First-principles data

PBEsol run on rocksalt calcium sulphide (Fm-3m) finished: volume = 22.4 Å³ per atom; vs observed: volume 23.03 Å³/atom (diffraction)
PBE+D3(BJ) run on antimonselite (antimony(III) selenide) finished: electron effective mass = 0.18 electron masses; vs observed: electron mass 2.2 m_e
HSE06@PBE run on hexagonal SnSiC2 (P6_3mc) finished: calculated smallest direct gap = 3.391 eV
PBE+D3(BJ) run on Mo3ReS8 (Pmm2), +1% uniaxial strain along [100], other dimensions held finished: density of states within about 0.4 eV of the Fermi level = 0.251 states/eV per atom, energy relative to the unstrained cell = 0.845 meV/atom, uniaxial stress, positive in tension = 1.808 GPa